rhombohedral In2NAs in No. 160, under -2% of biaxial strain in the (0001) plane (on the ordered crystal's own axes) by PBE+D3 => density of states within about 0.4 eV of the Fermi level 0.211 states/eV per atom
Ge-IV, neutral C interstitial, 32-atom cell by DFT (PBE) => density of states within about 0.4 eV of the Fermi level 0.209 states/eV per atom
tetragonal Hf2CN in No. 123 by DFT (PBEsol) => density of states within about 0.4 eV of the Fermi level 0.207 states/eV per atom
γ-Nb4N3 by r2SCAN meta-GGA => density of states within about 0.4 eV of the Fermi level 0.367 states/eV per atom
monoclinic Zr2TiPtSi4 in No. 6, neutral Zr vacancy (14-fold site), 32-atom cell by DFT (PBEsol) (remark: doubtful: the average over energy may be far from the value at the Fermi level itself, and can even change the other way) => density of states within about 0.4 eV of the Fermi level 0.519 states/eV per atom
trigonal Nb2W2S3Se5 in No. 156, neutral Nb vacancy (next to 6 Se), 36-atom cell by r2SCAN meta-GGA => density of states within about 0.4 eV of the Fermi level 0.319 states/eV per atom
MoZn7 in Fm-3m by DFT (PBE) => density of states within about 0.4 eV of the Fermi level 0.274 states/eV per atom
hexagonal Mn3Ga in No. 187 by DFT (PBEsol) => density of states within about 0.4 eV of the Fermi level 1.041 states/eV per atom, spin polarisation near the Fermi level -10.84 %, largest spin moment on one atom 0.873 μB [experiment: Mn3Ga (I4/mmm): ordered moment 3 μB (powder, for Mn, neutron diffraction)]
tetragonal CaPd2Ge2 in No. 139, Ga incorporated on the Ge sublattice, 25% Ga by r2SCAN meta-GGA => density of states within about 0.4 eV of the Fermi level 0.486 states/eV per atom
tetragonal VMoCo2Si2 in No. 115 by DFT (PBE) (remark: doubtful) => density of states within about 0.4 eV of the Fermi level 0.731 states/eV per atom, spin polarisation near the Fermi level 7.60 %
Th5Bi3 in P63/mcm, Sn substituting for Bi, 8.33% Sn by DFT (PBEsol) => density of states within about 0.4 eV of the Fermi level 1.205 states/eV per atom
Ga4Sb3P in P-43m, Te substituting for Sb, 8.33% Te by DFT (PBEsol) (remark: doubtful) => density of states within about 0.4 eV of the Fermi level 0.129 states/eV per atom